First-principles data

[LAK] B2 ZrCo: volume per atom = 17.7 A^3/atom [measured: volume 16.09 Å³/atom (diffraction)]
[BLYP] Th3P4-type Nd₃Te₄ (remark: 4f levels left out): calculated VBM–CBM gap = 0.00 eV
[SCAN] cubic GaP: zone-center transverse-optic mode frequency ω_TO = 360 cm-1 [measured: zone-centre TO phonon 45.6 meV (300 K)]
[GGA-PBE] zincblende CdS: modulus of elasticity in shear (isotropic) = 17.5 GPa, tensile modulus (isotropic) = 47.4 GPa, effective isotropic Poisson ratio = 0.352, elastic stiffness coefficient c11 = 66.5 GPa, elastic stiffness coefficient c12 = 46.8 GPa, elastic stiffness coefficient c13 = 46.8 GPa [measured: CdS (P63mc): shear modulus 15 GPa, Poisson's ratio 0.364 (isotropic average of measured elastic constants); CdS (hexagonal, P63mc): Young's modulus 42 GPa (polycrystal, 293 K)]
[PBE+D3] rocksalt YbS (Fm3̄m) (remark: the same as its TO mode, since it is a metal in this method): zone-center LO phonon frequency = 239 cm-1 [measured: zone-centre LO phonon 272 cm⁻¹ (300 K)]
[HSEsol] Sm₂O₃ (C2/m): lattice constant a = 14.073 Å, unit-cell parameter b = 3.585 Å, cell length c = 8.773 Å, β = 99.83 deg [measured: a = 14.16, b = 3.621, c = 8.84 Å (powder X-ray diffraction, on the paper's own axes)]
[vdW-DF3-opt2] face-centered cubic Pt: modulus of elasticity in shear (isotropic) = 55.6 GPa, tensile modulus (isotropic) = 156 GPa, effective isotropic Poisson ratio = 0.402, elastic stiffness coefficient c11 = 326 GPa, elastic stiffness coefficient c12 = 237 GPa, elastic stiffness coefficient c13 = 237 GPa [measured: shear modulus 61.2 GPa (fcc), Young's modulus 172 GPa (293 K), Poisson's ratio 0.39, C11 347 GPa (cubic, single crystal, 298 K), C12 250.7 GPa (cubic, single crystal)]
[HSE06+D3] Nb₂AlC MAX phase: Debye characteristic temperature = 612 K [measured: Debye temperature 577 K (polycrystal, from elastic constants, ultrasonic speeds of sound)]